Computed values

Calculations on YMg$_{2}$ZnN$_{3}$ [P6$_{3}$/mmc] with r²SCAN yield a V/N of 12.9 Å³/atom.
With r2SCAN+rVV10, we obtain for Na8PdBi7Sb2 [Pmma] a net magnetic moment μ of 0.00 Bohr magnetons per atom.
Calculations on ReBe12 [I4/mmm] with r²SCAN yield a net magnetic moment μ of 0.00 Bohr magnetons per atom.
With r2SCAN+rVV10, we obtain for NbSnSb [Fmmm] a V/N of 21.9 Å³/atom.
Calculations on NiGaAl [F-43m] with r²SCAN yield a solar absorption efficiency of a flat surface of 26 %, a localised surface plasmon Q factor (−ε$_{1}$/ε$_{2}$) for 633 nm light of 1.15, a power reflection coefficient at 633 nm of 67 %, a visible light transmittance of a film 10 nm thick of 47 %, a difference in %R between polarizations (λ = 633 nm) of 0 points and a ⟨ε$_{2}$^inter⟩ (λ = 800–2500 nm) of 15.6.
With the learned potential PET-MAD, at its own relaxed structure and not DFT's, we obtain for ZrTi$_{2}$Ta$_{2}$Sb [P4/mmm] a volume after relaxation with a machine learning potential of 18.93 Å³/atom, an E$_{f}$ (MLIP energies, MLIP-relaxed geometries) of -0.134 eV per atom and a machine-learned force field energy above the hull of competing phases at MLFF-optimised geometries of 242 meV/atom.
With r²SCAN, we obtain for Li4Tl [I4/m] a V/N of 18.7 Å³/atom.
With PBEsol, we obtain for Zn$_{2}$GaSbN$_{4}$ [I$\bar{4}$] a computed lowest direct bandgap of 0.51 eV.
With r2SCAN+rVV10, we obtain for LiLu$_{2}$Al$_{3}$C$_{4}$ [Pm] a density of 6.72 g/cc and a cohesive energy of 5.76 eV per atom.
Calculations on RaBaBi [I4/mmm] (wavelength: 633, thickness: 10) with r2SCAN+rVV10 yield a color coordinate b* of 2, a metric chroma (C*) of 3, a solar absorption efficiency of a flat surface of 65 %, a visible light transmittance of a film 10 nm thick of 33 %, an energy width of the hyperbolic regime of 0.18 eV and a difference in %R between polarizations (λ = 633 nm) of 11 points.
With time-dependent r2SCAN, we obtain for PtBe [Pm$\bar{3}$m] a main peak position of the TDDFT energy-loss function of 25.2 eV.
With r2SCAN with independent particles and vdW-DF3-opt2's gap, we obtain for TlI-type SnS an ion-clamped dielectric constant within the independent-particle approximation (IPA) of 18.96 and a polarization-dependent absorption edge shift of 0.48 eV. In experiments on SnS (Pnma), the electronic permittivity is 14 (single crystal, along c, 300 K, oscillator fit to polarised far-infrared reflectivity).
With a learned potential, Reuss's bound at 300 K, on a structure that the potential relaxed and DFT didn't, we obtain for Y3Si [Pnma] a K$_{R}$ (300 K, MLIP) of 54.3 GPa.
With HSE06, we obtain for tetragonal BaO$_{2}$ a V/N of 16.6 Å³/atom. In experiments on it, the volume is 16.33 Å³/atom (diffraction).
Calculations on Pb$_{2}$Re(CN)$_{5}$ [Imm2] with HSE06 yield a computed lowest direct bandgap of 1.70 eV.
Calculations on Li$_{2}$ZrF$_{6}$ [P$\bar{3}$1m] with r2SCAN+rVV10 yield a min. optical phonon freq. of 162 1/cm, a highest optical phonon frequency for q → 0 including the nonanalytic term of 643 1/cm and an in-phase vibration frequency of Li and its periodic replicas of 383 1/cm.
With r²SCAN, we obtain for Hf$_{2}$Re$_{3}$N$_{2}$ [I4/mmm] a net magnetic moment μ of 0.00 Bohr magnetons per atom.
With r²SCAN, we obtain for YbPd$_{2}$Ge$_{2}$ [I4/mmm] a net magnetic moment μ of 0.00 Bohr magnetons per atom.
With r²SCAN, we obtain for Sr$_{2}$Mg$_{11}$Cd$_{6}$ [R$\bar{3}$m] a net magnetic moment μ of 0.00 Bohr magnetons per atom.
Calculations on wurtzite-kesterite Cu$_{2}$ZnSiS$_{4}$ with r²SCAN yield an electronic part of the relative permittivity (ε$_{el}$) of 6.77.
Calculations on YbPd [P2$_{1}$3] with r2SCAN+rVV10 (remark: the magnetic order is undecided) yield a highest magnetic moment on any atom of 0.28 μ_B, a magnetic polarization J of 0.00 T, a magnitude of the spin polarization at the Fermi level of 0.0 % and a FM stabilisation energy against the most favourable competing order of -3 meV per magnetic atom.
Calculations on CuZn$_{4}$Al [P3m1] with r²SCAN yield a ΔE$_{f}$ of -0.01 eV per atom.
Calculations on Li$_{3}$MnOF$_{3}$ [P4/mmm] with r2SCAN+U yield a density of 3.38 g/cc and a formation energy with respect to competing phases of 39 meV/atom.
With r²SCAN, we obtain for LaAu$_{3}$In$_{4}$ [P4/nmm] a density of 10.34 g/cc, a formation energy with respect to competing phases of 5 meV/atom, a cohesive energy of 3.52 eV per atom and a Fermi-level density of states of 0.40 per eV per atom.